Simulation summary

compound & symmetry & case & lab value & functional & remark & result \\
\hline
Hf$_3$S$_2$Se$_2$Te$_2$ & C2 & sheet, 2 monolayers & - & HSE12s & - & theoretical smallest direct gap 1.607 eV \\
IrP$_2$ (iridium diphosphide) & P2$_1$/c & - & - & HISS & - & theoretical smallest direct gap 2.451 eV \\
ZnAlNO & Pca2$_1$ & - & - & LDA & - & theoretical smallest direct gap 2.228 eV \\
(11$\bar{2}$0)-oriented SrPb$_2$Te$_3$ surface & P$\bar{3}$m1 & 4.6 Å thin film & - & sX-LDA & - & theoretical smallest direct gap 2.340 eV \\
Bi$_3$Sb$_3$S$_4$Te$_5$ & P1 & sheet, 2 monolayers & - & BEEF-vdW & - & theoretical smallest direct gap 0.485 eV \\
zircon-type ScVO4 & I41/amd & (110) surface, 4.8 Å film & bulk ScVO4 (I41/amd): optical gap = 3.49 eV (77 K, lowest band of the luminescence excitation spectrum) & HSE06 & - & theoretical smallest direct gap 4.404 eV \\
MgCuP & P4/nmm & - & - & LDA & doubtful: the gap is so narrow that the bands may be crossed or inverted & theoretical smallest direct gap 0.184 eV \\
(001)-oriented MgRuO$_4$ surface & P2/c & 5.0 Å thin film & - & HSE03 & - & theoretical smallest direct gap 1.239 eV \\
ScAlO3 & - & (010) film, about 8 Å thick (on the ordered crystal's own axes), with Y for the outermost Sc & - & HISS+SOC & - & theoretical smallest direct gap 5.338 eV \\
(010)-oriented Ag$_2$HgGeSeTe$_3$ surface & Cm & 13.3 Å thin film & - & GGA-PBEsol & - & theoretical smallest direct gap 0.447 eV \\
Al4N2PAs & P3m1 & (11-20) surface, 8.8 Å film & - & r²SCAN & - & theoretical smallest direct gap 1.479 eV \\
Li$_2$TlAsI$_6$ & R$\bar{3}$ & - & - & HSE06 & - & theoretical smallest direct gap 2.687 eV; hole mass (harmonic mean over directions) 0.546 m_e \\
CsMgInAs$_2$ & C2/m & - & - & GGA-PBEsol & - & theoretical smallest direct gap 0.707 eV \\
(100)-oriented perovskite strontium hafnium sulfide surface & Pnma & 3.5 Å thin film & - & HISS+SOC & - & theoretical smallest direct gap 1.944 eV \\
MgLa2SnO6 & R-3 & - & - & HSE06 & - & theoretical smallest direct gap 6.180 eV \\
(010)-oriented ScIn$_2$N$_3$ surface & Immm & 7.0 Å thin film & - & r²SCAN & - & theoretical smallest direct gap 0.912 eV \\